First-principles data

Ca2CuAlO3S (P4/nmm) was studied in DFT-r2SCAN, where its calculated bandgap energy equals 2.43 eV.
Within HSE06+D3, boron monosulfide (R3m, no. 160) is found to have a formation enthalpy of -0.50 eV/atom.
ZnTa<sub>15</sub>Si<sub>6</sub>N<sub>24</sub> (P-62m, no. 189) was studied in DFT-r2SCAN, where its calculated bandgap energy equals 0.00 eV.
NbMoSi<sub>4</sub> (P4/mmm, no. 123) was studied in r2SCAN+rVV10, where its cell volume per atom equals 13.9 Å³ per atom.
GeSi<sub>2</sub>N<sub>4</sub> (Pm, no. 6) was studied in DFT-r2SCAN, where its calculated bandgap energy equals 4.22 eV.
Within DFT-PBEsol, RaCd<sub>30</sub>S<sub>31</sub> (R-3, no. 148) is found to have a formation enthalpy of -0.59 eV/atom.
Sc<sub>5</sub>Te<sub>4</sub>Se<sub>4</sub>(201) (C2/m, no. 12) was studied in r2SCAN+rVV10, where its surface energy γ equals 0.60 J/m².
manganese(II) fluoride (Pca2<sub>1</sub>, no. 29) was studied in r2SCAN+U, where its maximum local magnetic moment equals 4.25 μ_B, its μ_0M_s equals 0.00 T and its min(E<sub>non</sub>-FM) − E<sub>FM</sub> equals -11.2 meV per magnetic atom. In experiments on MnF2 (P42/mnm), the ordered moment is 5.12 μB (for Mn, neutron powder diffraction).
Zr5OsTe3 (C2/m) was studied in DFT-r2SCAN, where its formation enthalpy equals -0.76 eV/atom.
Within RPBE, ZrNi3P3 (I4/mmm) is found to have a hydrogen adsorption energy calculated with the RPBE functional of 0.13 eV.
Within DFT-r2SCAN, HfTiSb(001) (I4/mmm, no. 139) (slab: large) is found to have a H adsorption energy (r2SCAN) of -0.18 eV, a N adsorption energy (r2SCAN) of -0.82 eV and an E<sub>ads</sub>(H) − E<sub>ads</sub>(N) (r2SCAN) of 0.64 eV.
CaHfTeO<sub>6</sub> (P312, no. 149) was studied in r2SCAN+rVV10, where its calculated bandgap energy equals 3.48 eV.
Within DFT (LDA), W<sub>5</sub>OsSi<sub>2</sub> (P4mm, no. 99) is found to have a shear modulus μ of 134 GPa and an elastic modulus of 350 GPa.
Within DFT-r2SCAN, Co<sub>7</sub>AsP<sub>3</sub> (I4/mmm, no. 139) is found to have an average surface energy γ<sub>avg</sub> of the Wulff particle of 0.85 J/m², a relative area of the most exposed facet family in the Wulff construction of 72 %, a flatness of the equilibrium crystal shape of 5.29, a particle elongation (Gibbs–Wulff construction) of 1, a sphericity of the Wulff shape of 0.61 and a nanoparticle formation energy (size 5 nm) of -0.241 eV/atom.
lanthanum(III) tungstate (Pbcn, no. 60) was studied in HSE06 (on a learned potential's structures, which DFT didn't relax again where its forces were small, with any size correction from that potential's own relaxations, and in HSE06's lattice), where its HSE06-calculated migration energy E<sub>m</sub> of Cu_i along the easiest route equals 0.44 eV.
Within DFT-r2SCAN, the (10-11) surface of KBaScMoO6 (P63mc) is found to have a surface energy γ of 0.74 J/m².
Ti2Se3S (R-3m) was studied in DFT-r2SCAN, where its shear modulus μ equals 29 GPa and its elastic modulus equals 72 GPa.
Within r2SCAN+rVV10, (H<sub>3</sub>O)<sub>3</sub>(N<sub>2</sub>O<sub>5</sub>)(NO<sub>3</sub>)<sub>3</sub> (P1, no. 1) is found to have a net magnetic moment μ of 0.00 μ_B/atom.
Within DFT-r2SCAN, Ti<sub>4</sub>Pt<sub>2</sub>C<sub>3</sub> (R-3m, no. 166) is found to have a formation enthalpy of -0.91 eV/atom.
Within r2SCAN+rVV10, BaAl<sub>2</sub>Se<sub>4</sub> (Cccm, no. 66) is found to have a density ρ of 4.21 g/cc, a decomposition energy ΔE<sub>d</sub> (compound minus competing phases) of -57 meV/atom and a cohesive energy E<sub>c</sub> of 4.45 eV/atom. As measured, BaAl2Se4 (P4/nnc) has a density of 4.18 g/cm³ (directly measured density).
Within DFT-r2SCAN, Li<sub>2</sub>CaTiO<sub>4</sub> (P3<sub>1</sub>21, no. 152) is found to have a self-trapped electron level depth of 2.16 eV, an electron self-trapping energy of 0.77 eV and a depth of the self-trapped electron level on Ti of 2.16 eV.
Within DFT-HSE06, CaSc<sub>7</sub>V<sub>7</sub>O<sub>28</sub>(SO<sub>4</sub>) (Fmm2, no. 42) is found to have a cell volume per atom of 11.8 Å³ per atom.
Within r2SCAN+rVV10, Pd<sub>7</sub>PtIn<sub>2</sub>Al<sub>2</sub> (Pmm2, no. 25) is found to have a formation enthalpy of -0.70 eV/atom.
Within DFT-r2SCAN, LiMn3Nb8O16 (P2) is found to have a cell volume per atom of 11.6 Å³ per atom.